Simulation summary

Task: estimate the HSE06 hybrid DFT result for SrO3 (Aea2).
Answer: calculated smallest direct gap 4.419 eV

Task: estimate the HSE06 hybrid DFT result for Zn2PbSeS3 (Cm) (constrained to the Zn2SnSeS3 lattice).
Answer: mean distance to the nearest neighbour 2.385 Å and mean distance from the Pb site to its 4 nearest neighbours 2.525 Å

Q: What does DFT-LDA give for CaRu2S4O2 (C2)?
A: The density of states within about 0.2 eV of the Fermi level is 0.606 states/eV per atom.

Q: What does r2SCAN meta-GGA give for YTeH (P6_3/mmc)?
A: The calculated smallest direct gap is 2.024 eV.

Experimentally, Bi0.5Y0.5VO4 (alloy, I41/amd) has a band gap of 2.7 eV (diffuse reflectance onset).
Task: estimate the DD-r2SCANH+SOC result for YBiV2O8 (I-4m2).
Answer: calculated band gap 4.64 eV

Task: estimate the HSE06 hybrid DFT result for PbZn4Te3Se2 (C2/m).
Answer: density of states within about 0.2 eV of the Fermi level 0.042 states/eV per atom

Task: estimate the r2SCAN+rVV10 result for MgZr4InC2 (P-6m2).
Answer: formation energy -0.72 eV per atom

Q: What does r2SCAN meta-GGA give for YScAl2N4 (P2/m) (+3.6% biaxial strain in (001), no Poisson relaxation)?
A: The calculated band gap is 1.09 eV.

Task: estimate the HSE06 hybrid DFT result for ordered Sc0.8Ga0.2N (C2/m).
Answer: volume 10.9 Å³ per atom

Task: estimate the r2SCAN meta-GGA result for MgCdSnS3 (P3m1) (remark: without LO-TO splitting).
Answer: highest zone-center phonon 297 cm⁻¹

Task: estimate the mBEEF result for Hf2NbTiN4 (Pmm2) (remark: doubtful: it includes the strain energy of another functional's geometry).
Answer: formation energy -1.62 eV per atom

Task: estimate the r2SCAN meta-GGA result for AuSbO4 (C2/c) (remark: doubtful).
Answer: hole mass (harmonic mean over directions) 4.080 m_e

Q: What does r2SCAN meta-GGA give for KClF6 (R-3)?
A: The lattice constant a is 7.402 Å, the lattice constant c is 7.106 Å, the density is 2.785 g/cm³, the mean distance to the nearest neighbour is 1.931 Å, the shortest distance from F to its first shell of neighbours is 1.796 Å and the longest distance from F to its first shell of neighbours is 1.796 Å.

Task: estimate the r2SCAN meta-GGA result for ordered GaP0.6Sb0.4 (R3m).
Answer: volume 23.5 Å³ per atom

Experimentally, InBiS3 (Pnma) has a band gap of 1.3 eV (film, 500 nm, optical absorption).
Task: estimate the PBEsol+D3 result for InBiS3 (Pnma).
Answer: calculated band gap 1.45 eV

Q: What does MS-PBEl give for Ni3PdCd8 (Pm-3m)?
A: The volume is 19.8 Å³ per atom.

Task: estimate the HSE06 hybrid DFT result for In2GaAlSb4 (P3m1).
Answer: formation energy -0.22 eV per atom

Q: What does GGA-PBEsol give for MnAgF6 (R-3)?
A: The density of states within about 0.2 eV of the Fermi level is 0.664 states/eV per atom and the spin polarisation near the Fermi level is 99.44 %.

Task: estimate the HSE06 hybrid DFT result for Cd4Zn2Se2Te3S (P1).
Answer: calculated smallest direct gap 1.619 eV

Q: What does r2SCAN meta-GGA give for BeO (P42/mnm) (-0.5% uniaxial strain along [001])?
A: The energy relative to the unstrained cell is 0.285 meV/atom and the uniaxial stress, positive in tension is -2.185 GPa.

Task: estimate the revTPSS result for ordered Zr0.5Ti1.5Ta (P4/mmm).
Answer: formation energy 0.10 eV per atom

Q: What does HSE06 hybrid DFT give for ScRh2NiB (P4/mmm) (under biaxial strain of -3% in the (110) plane)?
A: The calculated band gap is 0.00 eV.

Q: What does SCAN+rVV10 give for Sr2BiSbO6 (R-3)?
A: The hole mass (harmonic mean over directions) is 1.041 m_e.

Q: What does GGA-PBEsol give for Al4PAs2Sb (P-42m) (+1.2% [110] uniaxial strain)?
A: The volume is 23.9 Å³ per atom.